First-principles data

* orthorhombic AlAg3P2 (space group Cmce): r2SCAN+rVV10 volume per atom 18.2 Å^3/atom
* Ti2OSe2 (space group P4/mmm): r2SCAN+rVV10 volume per atom 21.8 Å^3/atom
* cubic Al8Pd4Fe3Li (space group Pm-3m): DFT (r2SCAN) volume per atom 13.5 Å^3/atom
* Fe2GaMoO6 (space group R3): r2SCAN+U volume per atom 10.5 Å^3/atom
* monoclinic MoHfZnO6 (space group P2/c): DFT (r2SCAN) volume per atom 11.4 Å^3/atom
* Ta3BC2 (space group Pmmm): DFT (r2SCAN) volume per atom 11.2 Å^3/atom
* Sc2Si (space group P4/nmm): DFT (r2SCAN) volume per atom 20.3 Å^3/atom
* triclinic CuBiBaF7 (space group P-1): DFT (r2SCAN) volume per atom 14.3 Å^3/atom
* NaGaH4 (space group Cmcm): DFT (r2SCAN) volume per atom 13.0 Å^3/atom [expt.: volume 13.32 Å³/atom (diffraction)]
* monoclinic In2Ge3Sb2 (space group Pm): r2SCAN+rVV10 volume per atom 29.5 Å^3/atom
* monoclinic VTiO4 (space group P2_1): r2SCAN+U volume per atom 10.2 Å^3/atom
* monoclinic Ge5OSe4 (space group P2_1/m): r2SCAN+rVV10 volume per atom 22.2 Å^3/atom
* orthorhombic SnLa2O5 (space group Pnma): r2SCAN+rVV10 volume per atom 16.2 Å^3/atom
* theta-Ga2Cu (space group P4/mmm): DFT (r2SCAN) volume per atom 15.2 Å^3/atom [expt.: volume 15.59 Å³/atom (diffraction)]
* orthorhombic GaPt2Se5F (space group Pmm2): r2SCAN+rVV10 volume per atom 20.9 Å^3/atom
* orthorhombic Ta2RuO7 (space group Pnma): r2SCAN+rVV10 volume per atom 11.5 Å^3/atom
* orthorhombic FeRhO6S (space group Fddd): r2SCAN+U+rVV10 volume per atom 11.5 Å^3/atom
* Ti4Mn2C5As (space group P63/mmc): DFT (r2SCAN) volume per atom 10.6 Å^3/atom
* cubic Ir4Fe3TaSb4 (space group P-43m): DFT (r2SCAN) volume per atom 19.1 Å^3/atom
* Cu3Si3B2 (space group P1): DFT (r2SCAN) volume per atom 13.4 Å^3/atom
* orthorhombic Hf2GeN4 (space group Pnma): DFT (r2SCAN) volume per atom 12.5 Å^3/atom
* Y3AlN4 (space group Cmc21): DFT (r2SCAN) volume per atom 13.6 Å^3/atom
* monoclinic VMnO3 (space group Cc): r2SCAN+U volume per atom 10.4 Å^3/atom
* Sr2TiSiO6 (space group I41/amd): DFT (r2SCAN) volume per atom 10.8 Å^3/atom